DFT results

Task: estimate the PET-OMat-S (machine-learned potential) result for Fe2Co3Ga in P-3m1.
Answer: cell volume per atom 11.7 A^3/atom

Task: estimate the DFT-PBEsol result for Zn3S2Te(11-20) in P3m1 (4.0 Å thick film).
Answer: E_vac − E_CBM 3.11 eV

Q: What does PET-OMAD-S (machine-learned potential) give for gallium replacing titanium (Ga_Ti) in TiSi2 in P3_212 (1 out of 9)?
A: The substitution energy E_sub is 3.27 eV.

Q: What does DFT-HSE06 give for Pb3Sn2S4Se(1 0 0) in I4mm (8.3 Å thick film) (remark: doubtful: the cells may differ in a second way, such as a distortion that only some of them made, so their differences needn't come from the stated change)?
A: The theoretical band gap is 1.50 eV.

Q: What does HSEsol give for the (110) surface of FePdNi4 in C2/m (12.8 Å film)?
A: The density of states within about 0.2 eV of the Fermi energy is 0.260 states/eV per atom, the spin polarization near the Fermi level is -22.63 % and the max. atomic spin moment ms is 3.504 μ_B.

Task: estimate the DFT-HSE06 result for Mn2Fe3Ni3 in P4mm.
Answer: density of states within about 0.4 eV of the Fermi energy 0.312 states/eV per atom, spin polarization near the Fermi level -37.04 % and max. atomic spin moment ms 3.904 μ_B

Task: estimate the DFT-r2SCAN result for scandium replacing calcium (Sc_Ca) in CaCuF5 in C2/c (1 out of 4) (remark: not the ground state).
Answer: substitution energy E_sub -3.46 eV

Q: What does r2SCAN+SOC give for gallium replacing aluminum (Ga_Al) (next to 6 Al, 3 Cu and 3 W) in WMoCu2Al8 in P312 (1 out of 24)?
A: The substitution energy E_sub is 0.28 eV.

Task: estimate the r2SCAN+rVV10 result for Rh2Si(1 0 0) in Pnma (5.4 Å thick film).
Answer: surface formation energy 2.68 J/m2

Q: What does MS1 give for TaPd(1 0 0) in P4/nmm (9.8 Å thick film)?
A: The density of states within about 0.2 eV of the Fermi energy is 0.939 states/eV per atom.

As measured, undoped Ca2Sb2O7 (orthorhombic, Imma) has a band gap of 4.5 eV (powder, UV-vis diffuse reflectance).
Q: What does DFT-HSE06 give for phosphorus replacing antimony (P_Sb) in pyrochlore Ca2Sb2O7 (1 out of 8)?
A: The theoretical largest energy gap near the Fermi level is 1.418 eV and the theoretical energy of the lowest unoccupied state relative to the highest occupied state is 1.418 eV.

Q: What does DFT-r2SCAN give for a neutral cobalt-site vacancy (V_Co) (site 4 of 4) in Hf2Co12P7 in P-6 (42-atom supercell, referenced to the pure elements)?
A: The formation energy E_f is 0.68 eV.